[QSGW] rock-salt zinc oxide (Fm-3m), [001] axis strained uniaxially by +1.5%: calculated lowest direct bandgap = 4.747 eV; vs experiment: unstrained ZnO (P63mc): band gap = 3.37 eV (powder, 10 K, photoluminescence)